Calculated properties

We ran optB88-vdW on PbTiO3 [R3m] and found that its volume is 12.7 Å³/atom. As measured, PbTiO3 (P4mm) has a volume of 12.67 Å³/atom (158 K, diffraction).

When Y$_2$O$_3$ [P2$_1$/m] is calculated with PBEsol, the volume is 13.4 Å³/atom. As measured, Y2O3 (Ia-3) has a volume of 14.90 Å³/atom (295 K, diffraction).